Computed values

Mo3Pt (Pm-3m) by MACE-MPA-0 (machine-learned potential) -> longitudinal speed of sound in a polycrystal 5.471 km/s, transverse speed of sound in a polycrystal 2.505 km/s, elastic Debye temperature 335.9 K
rock salt lead sulfide by RPBE -> longitudinal speed of sound in a polycrystal 3.467 km/s, transverse speed of sound in a polycrystal 1.998 km/s, elastic Debye temperature 217.6 K [experiment: longitudinal speed of sound 3450 m/s (300 K, ultrasonic pulse-echo), transverse speed of sound 1910 m/s, or 1.91 km/s (NaCl type), Debye temperature 227 K (cubic, single crystal)]
rock salt scandium nitride by PBE -> longitudinal speed of sound in a polycrystal 9.824 km/s, transverse speed of sound in a polycrystal 6.088 km/s, elastic Debye temperature 887.0 K [experiment: Debye temperature 721 K]
NbTaMo2 (Fm-3m, no. 225) by PET-MAD-S 1.6 (machine-learned potential) -> longitudinal speed of sound in a polycrystal 4.738 km/s, transverse speed of sound in a polycrystal 2.527 km/s, elastic Debye temperature 328.1 K
SnSrTi2O6 (Fm-3m, no. 225) by MACE-MPA-0+D3(BJ) (machine-learned potential) -> longitudinal speed of sound in a polycrystal 7.748 km/s, transverse speed of sound in a polycrystal 4.316 km/s, elastic Debye temperature 624.0 K
CuTa (Pm-3m, no. 221) by PBEsol -> longitudinal speed of sound in a polycrystal 4.350 km/s, transverse speed of sound in a polycrystal 1.745 km/s, elastic Debye temperature 240.6 K
iridium (Ir) by GFN1-xTB (tight binding) -> longitudinal speed of sound in a polycrystal 4.122 km/s, transverse speed of sound in a polycrystal 2.277 km/s, elastic Debye temperature 304.6 K [experiment: longitudinal speed of sound 5.38 km/s (298 K), transverse speed of sound 3.145 km/s (298 K, quasi-isotropic), Debye temperature 420 K (calorimetric, fit of specific heat)]